DFT results

Measurements on SrCl2 (Fm-3m) find a volume of 28.23 Å³/atom (diffraction). We ran r2SCAN+D3(BJ) on strontium dichloride in Pnnm, No. 58 and found that its V/N is 31.8 Å3/atom. When SnGeO3 in R32, No. 155 is calculated with MACE-MPA-0+D3(BJ) (machine-learned potential), the polycrystalline shear modulus in the Voigt-Reuss-Hill approximation is 33.03 GPa, the Young's modulus (Voigt–Reuss–Hill average) is 92.12 GPa, the c11 is 206.7 GPa, the c12 is 146.8 GPa, the c13 is 109.6 GPa and the c33 is 177.8 GPa. We ran GGA-PBEsol on AlGa2N3 in P3m1, No. 156 (under biaxial strain of +0.75% in the (0001) plane) and found that its direction-averaged hole mass m_h (harmonic mean) is 0.613 m₀, its energy relative to the unstrained structure is 1.613 meV per atom and its average in-plane stress (tensile positive) is 3.204 GPa. We ran GGA-PBEsol on a sheet of CuF2 (+1.2% biaxial strain in its plane) and found that its net magnetization is 0.00 μB per atom. We ran GGA-PBEsol on collapsed tetragonal calcium iron arsenide ((110) biaxial strain, ε_∥ = -2.4%, ε_⊥ = 0) (remark: without LO-TO splitting) and found that its maximum zone-center phonon frequency (no LO-TO splitting) is 360 cm^-1. We ran PBE+D3 on hexagonal gallium monosulfide (under biaxial strain of +1.5% in the (0001) plane) and found that its minimum optical phonon frequency ω_min at the Γ point (imaginary modes negative) is 22.56 cm^-1. We ran PET-OMAD-S (machine-learned potential) on In4TeSe2S in Fmm2, No. 42 and found that its ΔE_f is -0.37 eV/atom. We ran PBE+D3(BJ) on NbSeTe in P-3m1, No. 164 (in the unit cell of MoSeTe) and found that its N(E) within ~0.2 eV of E_F is 1.209 states/eV per atom. When Al2BiScO6 in R3, No. 146 (-1.6% [1-100] uniaxial strain) is calculated with GGA-PBE, the V/N is 10.7 Å3/atom. When Al2SeS in Pmn21, No. 31 (+1.6% [100] uniaxial strain) is calculated with GGA-PBEsol, the energy relative to the unstrained structure is 1.426 meV per atom and the uniaxial normal stress (compression negative) is 1.254 GPa. In the lab, Fe (Im-3m) shows a volume of 11.64 Å³/atom (10 K, diffraction). When elemental iron in I4/mmm, No. 139 is calculated with GGA-PBEsol, the V/N is 10.2 Å3/atom. We ran rigid-ion Morse (force field) on akimotoite (MgSiO3) in R-3 (-3% biaxial strain in the (0001) plane) and found that its energy relative to the unstrained structure is 27.23 meV per atom and its average in-plane stress (tensile positive) is -16.61 GPa. We ran GGA-PBE on a sheet of HfTaSe4 (+1.5% biaxial strain in its plane) and found that its WF is 4.84 eV. When SnZnPbSe4 in I-4, No. 82 is calculated with r²SCAN, the ρ is 5.327 g/cc, the ⟨d_NN⟩ is 2.565 Å, the a-axis lattice constant is 5.682 Å, the unit-cell parameter c is 13.65 Å and the ⟨d_NN⟩ (Sn site, 4-fold coordination) is 2.556 Å. We ran GGA-PBEsol on Cd4SeTe3 in R3m, No. 160 and found that its ΔE_f is -0.41 eV/atom. When BiAuAsBr in R3m, No. 160 is calculated with PBE+D3(BJ), the V/N is 30.7 Å3/atom. We ran DFT-LDA on Te in Pm-3m (-1% biaxial strain in the (001) plane) and found that its N(E) within ~0.2 eV of E_F is 0.539 states/eV per atom, its average band velocity magnitude at E_F is 16.10 10⁵ m/s, its energy relative to the unstrained structure is 2.541 meV per atom and its average in-plane stress (tensile positive) is -1.402 GPa. When AuO2F6 in P-1, No. 2 (under biaxial strain of +1.5% in the (001) plane) is calculated with r2SCAN+D3(BJ), the longest F bond length in the first coordination shell is 1.920 Å and the strain component in the direction normal to (001) is -1.399 %. When GaAl5As4Sb2 in P1, No. 1 (under biaxial strain of -2% in the (100) plane) is calculated with CHGNet 0.3.0 (machine-learned potential), the V/N is 25.1 Å3/atom. We ran r²SCAN on VMoTa2C4 in C2/m, No. 12 (under biaxial strain of +1% in the (001) plane) and found that its longest C bond length in the first coordination shell is 2.229 Å and its strain component in the direction normal to (001) is -0.593 %. When ZrTa4CN4 in R3m, No. 160 (at a pressure of 7.5 GPa) is calculated with DFT-LDA, the N(E) within ~0.2 eV of E_F is 0.394 states/eV per atom. In experiments on unstrained TlTe (I4/mcm), the volume is 32.37 Å³/atom (diffraction). We ran GGA-PBE on thallium monotelluride in I4/mcm, No. 140 (under biaxial strain of -1% in the (100) plane) and found that its V/N is 33.9 Å3/atom. When WCS in C2/m, No. 12 (at a pressure of 2.5 GPa) is calculated with rev-vdW-DF2, the N(E) within ~0.2 eV of E_F is 0.396 states/eV per atom. We ran PBE+D3(BJ) on HfSSe in P3m1, No. 156 (at a pressure of 0.5 GPa) and found that its a-axis lattice constant is 3.647 Å, its unit-cell parameter c is 5.871 Å, its ρ is 7.111 g/cc, its ⟨d_NN⟩ is 2.575 Å, its smallest first-neighbour distance of hafnium is 2.531 Å and its longest Hf bond length in the first coordination shell is 2.664 Å. When Ag3Co in P-6m2, No. 187 is calculated with GGA-PBE, the net magnetization is 0.45 μB per atom. We ran MACE-MPA-0 (machine-learned potential) on CdZnMg4O6 in Pm, No. 6 (under biaxial strain of -1% in the (001) plane) and found that its energy relative to the unstrained structure is 2.056 meV per atom and its average in-plane stress (tensile positive) is -3.220 GPa. We ran r²SCAN on TiGe2O6 in C2, No. 5 and found that its theoretical smallest valence-to-conduction band gap at the same k-point is 4.794 eV. When PbSnSeTe in P4/mmm (-3% biaxial strain in the (001) plane, other dimensions held) is calculated with vdW-DF2 (remark: doubtful: so small a gap may close between the k-points), the theoretical VBM–CBM gap is 0.06 eV. When Cr2ZrHf2N5 in R3m, No. 160 (under biaxial strain of +1% in the (0001) plane) is calculated with GGA-PBEsol, the V/N is 10.4 Å3/atom. We ran PBE+D3(BJ) on W2S3Se in P3m1, No. 156 (under biaxial strain of +1% in the (0001) plane) and found that its V/N is 18.3 Å3/atom. When PbGe2SiS5 in Cm, No. 8 is calculated with MACE-MPA-0 (machine-learned potential), the V/N is 22.9 Å3/atom. We ran GFN1-xTB (tight binding) on GaIn3N4 in C2/m, No. 12 (under biaxial strain of -1.6% in the (001) plane) and found that its energy relative to the unstrained structure is 5.430 meV per atom and its average in-plane stress (tensile positive) is -3.894 GPa.